[GW (G₀W₀@PBE)] WMoSTe3 (P3m1): calculated band gap = 0.8 eV
[DFT-r2SCAN] GeC5 (P3m1), -1.2% biaxial strain in the (0001) plane: hole eff. mass (directional harmonic avg.) = 0.447 m₀, total energy per atom referenced to zero strain = 5.339 meV/atom, half-trace of the in-plane stress tensor (compression negative) = -9.096 GPa
[DFT-r2SCAN] rhombohedral silver(I) metaphosphate (R3m, #160): volume = 14 Å3/atom; vs lab value: AgPO3 (P21/c): volume 13.24 Å³/atom (293 K, diffraction)
[PET-OMat-S (machine-learned potential)] tetragonal CaRuO2Se (P4/mmm, #123), at 15 GPa: volume = 15 Å3/atom
[DFT-r2SCAN] ZrSiO4 (P321): volume = 20 Å3/atom; vs lab value: ZrSiO4 (I41/amd): volume 10.94 Å³/atom (diffraction)
[DFT-PBEsol] 2H-silver cobaltite, +2.25% biaxial strain in the (0001) plane, other dimensions held: calculated minimum direct energy gap = 0.420 eV
[LAK] hexagonal Pt2Si3 (P63/mmc, #194), +1.6% biaxial strain in the (0001) plane: density of states N(E) averaged over approximately EF ± 0.2 eV = 0.259 states/eV per atom
[HSE06@PBE] NbOBrI, ultrathin sheet, +1.5% biaxial strain in its plane: EA = 3.7 eV
[PET-OMAD-S+D3(BJ) (machine-learned potential)] chalcopyrite CGSe, +1% uniaxial strain along [001], other dimensions held: lowest zone-center optical phonon frequency (negative if imaginary) = 55.97 cm^-1
[WC] trigonal Pb5C3Ge2 (P3m1, #156): density of states N(E) averaged over approximately EF ± 0.2 eV = 0.211 states/eV per atom
[revPBE] trigonal ordered MgS0.5Se0.5 (P3m1, #156): calculated band gap = 2.8 eV
[revPBE] hexagonal Na6SbBi (P-6m2, #187): volume = 32 Å3/atom
[DFT-PBE] oldhamite (calcium monosulfide), -1.5% biaxial strain in the (001) plane: volume = 23 Å3/atom; vs lab value: unstrained CaS (Fm-3m): volume 23.03 Å³/atom (diffraction)
[PET-MAD-S 1.6 (machine-learned potential)] cubic SiTi (Fm-3m, #225), -1% biaxial strain in the (001) plane: lowest zone-center optical phonon frequency (negative if imaginary) = 417.5 cm^-1
[DFT-PBE] orthorhombic LaMoSb3 (Pbcm, #57): formation energy from the elements = -0.5 eV atom⁻¹
[DFT-PBEsol] trigonal TaZrC (P3m1, #156) (remark: doubtful: it includes the strain energy of another functional's geometry): formation energy from the elements = -0.6 eV atom⁻¹
[AM05] hexagonal MnFeAs (P-62m, #189) (remark: doubtful: it includes the strain energy of another functional's geometry): formation energy from the elements = -0.2 eV atom⁻¹
[PBE+D3(BJ)] orthorhombic tin(II) oxide (Cmc21, #36), at 1.5 GPa: first-shell O bond distance (max.) = 2.415 Å, ΔV/V = -4.698 %
[DFT-PBE] hexagonal MnRuAs (P-62m, #189): density of states N(E) averaged over approximately EF ± 0.2 eV = 0.470 states/eV per atom, spin polarization ratio near the Fermi energy = -36.18 %, largest local spin magnetic moment μ_spin = 3.596 μ_B
[DFT (LDA)] rhombohedral PbZnS2 (R-3m, #166): lowest zone-center optical phonon frequency (negative if imaginary) = 20.19 cm^-1
[DFT-r2SCAN] hexagonal Sc2MoN2O2 (P-6m2, #187), at 2.5 GPa: density of states N(E) averaged over approximately EF ± 0.2 eV = 0.178 states/eV per atom, largest local spin magnetic moment μ_spin = 0.452 μ_B
[DFT-PBE] B1 gallium monophosphide: volume = 17 Å3/atom; vs lab value: GaP (F-43m): volume 20.24 Å³/atom (diffraction)
[DFT-PBEsol] beta-trigermanium tetranitride (remark: without LO-TO splitting): highest optical phonon frequency at Γ = 890 cm^-1; vs lab value: Ge3N4 (Fd-3m): highest zone-centre phonon 854 cm⁻¹ (polycrystal, Raman)
[DFT-r2SCAN] α-aluminium oxide (R-3c, #167): calculated minimum direct energy gap = 6.875 eV; vs lab value: band gap 9.0 eV (sapphire)
[DFT (LDA)] tetragonal Al3PAs2 (I-4m2, #119): hole eff. mass (directional harmonic avg.) = 0.273 m₀, G_VRH = 44.94 GPa, Young's modulus (Voigt–Reuss–Hill average) = 113.3 GPa, C11 = 148.0 GPa, C12 = 30.97 GPa
[DFT-r2SCAN] InAlSbAs (Pmm2) (remark: without LO-TO splitting): highest optical phonon frequency at Γ = 329 cm^-1
[GLLB-SC] 6H-carborundum: hole eff. mass (directional harmonic avg.) = 0.498 m₀; vs lab value: hole mass 1 m_e (6H, single overall value)
[MACE-MPA-0 (machine-learned potential)] monoclinic ordered Hg0.25Zn0.75Se (Cm, #8): bulk modulus B0 = 51 GPa
[BLYP] trigonal W2Ta2Se3Te5 (P3m1, #156) (remark: doubtful: it includes the strain energy of another functional's geometry): formation energy from the elements = -0.3 eV atom⁻¹
[SevenNet-0 (machine-learned potential)] orthorhombic lanthanum orthoantimonate (Cmc21, #36): bulk modulus B0 = 125 GPa
[DFT (LDA)] AgCrO2 (C2/m), +0.75% biaxial strain in the (010) plane: largest local spin magnetic moment μ_spin = 2.821 μ_B
[PET-OMAD-S (machine-learned potential)] monoclinic GeSi2N4 (P21/m, #11): volume = 11 Å3/atom